WC run on InNaO in P4/mmm, +2.4% biaxial strain in the (001) plane finished: density of states within about 0.2 eV of the Fermi energy = 0.224 states/eV per atom, average vF = 5.338 10⁵ m/s
DFT-LDA run on TiPS₄, sheet, keeping the CrPS₄ lattice finished: E_vac − EF = 4.97 eV
LAK run on Ir₄Cd in No. 166, biaxial ε∥ = +0.75%, (0001) plane finished: density of states within about 0.2 eV of the Fermi energy = 0.867 states/eV per atom
r²SCAN run on SrLaCuO₄ in No. 107, biaxial ε∥ = +1.5%, (001) plane finished: density of states within about 0.2 eV of the Fermi energy = 0.236 states/eV per atom, strain energy Es = 3.432 meV per atom, ⟨σ∥⟩ (tension positive) = 2.996 GPa
DFT-LDA run on tetragonal silver thiogallate finished: volume per atom = 20.6 Å³ per atom [observed: volume 21.15 Å³/atom (diffraction)]
TPSS run on La₂FeAlO₆ in No. 123, pressure: 6 GPa (remark: doubtful) finished: net magnetization = 0.22 μB per atom
PBE+U run on SnCrO₂F₂ in No. 15 finished: net magnetization = 0.00 μB per atom
DFT-LDA run on TaVS5 in Pm finished: formation enthalpy = -0.83 eV per atom